As3K5Sn [P21/c, no. 14]
functional: r2SCAN+rVV10
cell volume per atom: 31.7 A^3/atom
measured: volume 32.29 Å³/atom (293 K, diffraction)

BaTe2Tl2 [R-3m, no. 166]
functional: r²SCAN
K_0: 21 GPa